Computed values

GaRh3Ge2 in #191 by DFT-r2SCAN (remark: doubtful: it includes the strain energy of another functional's geometry) -> formation energy -0.48 eV per atom
Ti5Cu6W in #65 by vdW-DF2 (remark: doubtful: it includes the strain energy of another functional's geometry) -> formation energy 0.07 eV per atom
GaAg6Mg5 in #71 by DFT-HSE06 -> formation energy -0.20 eV per atom
Cu3SbS4 in #215 by PET-MAD-S 1.6 (machine-learned potential) -> formation energy -0.03 eV per atom [experiment: Cu3SbS4 (I-42m): formation enthalpy = -248 kJ/mol (powder, 298 K, EMF)]
Ag2SiSeTe2 in #36 by optB88-vdW (remark: doubtful: it includes the strain energy of another functional's geometry) -> formation energy 0.01 eV per atom
AlMg3Ba4 in #123 by DFT-r2SCAN -> formation energy -0.06 eV per atom
Pt7Co2 in #162 by DFT (LDA) -> formation energy -0.03 eV per atom
Al2Ni5Cu in #139 by DFT-r2SCAN -> formation energy -0.40 eV per atom
TiNb3Co2Si4 in C2 by DFT-r2SCAN -> formation energy -0.70 eV per atom
Zn3MgO4 in #8 by LAK (remark: doubtful: it includes the strain energy of another functional's geometry) -> formation energy -2.09 eV per atom
HfZr5Ti4Mn6 in Amm2 by DFT-PBE -> formation energy -0.06 eV per atom
Al5P2AsSb2 in #44 by DFT-r2SCAN -> formation energy -0.46 eV per atom
C6H8In2O4 in #2 by TM (remark: doubtful: it includes the strain energy of another functional's geometry) -> formation energy -0.46 eV per atom
CuSr2N2O8 in #12 by AM05 (remark: doubtful: it includes the strain energy of another functional's geometry) -> formation energy -1.24 eV per atom
Zr2CoZn in P4/mmm by r²SCAN+rVV10 (remark: not the ground state; doubtful) -> formation energy -0.21 eV per atom
Sb4Te3 in #166 by MACE-MPA-0 (machine-learned potential) (remark: doubtful: it includes the strain energy of another functional's geometry) -> formation energy -0.10 eV per atom
LuYC3N6 in #146 by MACE-MPA-0 (machine-learned potential) -> formation energy -0.88 eV per atom
Zn3HgBeSe5 in #21, C2 order with 40% unlike pairs by PET-OMat-S (machine-learned potential) -> formation energy -0.59 eV per atom
ZrS2 in #166 by RPA@r²SCAN -> formation energy -1.82 eV per atom [experiment: ZrS2 (P-3m1): formation enthalpy = -138 kcal/mol (298 K)]
TaMo3S7Se in Cm by r²SCAN+SOC (remark: doubtful: it includes the strain energy of another functional's geometry) -> formation energy -1.01 eV per atom
Sr2UP2O10 in C2/m by revTPSS (remark: doubtful: it includes the strain energy of another functional's geometry) -> formation energy -2.81 eV per atom
C2HgN2Se2 in P21/c by HSE06+D3(BJ) (remark: doubtful: it includes the strain energy of another functional's geometry) -> formation energy 0.41 eV per atom
RhNiCu5 in Cm by DFT-HSE06 (remark: doubtful: it includes the strain energy of another functional's geometry) -> formation energy 0.06 eV per atom
GaAl7N2As6 in Pm by DFT-HSE06 (remark: doubtful: it includes the strain energy of another functional's geometry) -> formation energy -0.53 eV per atom
TiC in #194 by WC -> formation energy -0.46 eV per atom [experiment: TiC (Fm-3m): formation enthalpy = -184.1 kJ/mol (298.15 K, oxygen bomb calorimetry)]
Zr4ZnC2Bi in P-6m2 by DFT-PBEsol -> formation energy -0.67 eV per atom
ZrNb2GeO8 in #121 by revTPSS (remark: doubtful: it includes the strain energy of another functional's geometry) -> formation energy -2.38 eV per atom
Nb2PtSe6 in #12 by r²SCAN-L (remark: doubtful: it includes the strain energy of another functional's geometry) -> formation energy -0.77 eV per atom
Sn6Se5Te in P-3m1 by DFT-r2SCAN -> formation energy -0.38 eV per atom
Mg2KF5 in #71 by PBEsol+D3 (remark: doubtful: it includes the strain energy of another functional's geometry) -> formation energy -3.49 eV per atom
WRu3CoSi5 in P4mm by DFT (LDA) (remark: doubtful: it includes the strain energy of another functional's geometry) -> formation energy -0.48 eV per atom
Cs2NpCl6 in Fm-3m by PET-OMat-S+D3(BJ) (machine-learned potential) -> formation energy -2.15 eV per atom [experiment: Cs2NpCl6 (P-3m1): formation enthalpy = -468.5 kcal/mol, or -2.257 eV/atom (298 K, solution calorimetry)]